First-principles data

compound & symmetry & case & expt. & theory & result \\
\hline
trigonal GaInN₂ & #156 & - & In0.5Ga0.5N (alloy, wurtzite, P63mc): band gap 1.75 eV (film, 295 K, optical absorption) & LDA & computed smallest direct gap 0.339 eV \\
orthorhombic AgLi₄Cl₃Br₂ & #71 & - & - & GGA-PBEsol & formation energy -1.49 eV atom⁻¹ \\
orthorhombic Fe₂MoB₄ & #71 & (001) surface, 6.3 Å thick film & - & optB86b-vdW & vacuum work function 4.80 eV \\
rhombohedral K₅Cl₄Br & #166 & (112̄0) surface, 6.8 Å thick film & - & GGA-PBE & electron affinity 1.65 eV \\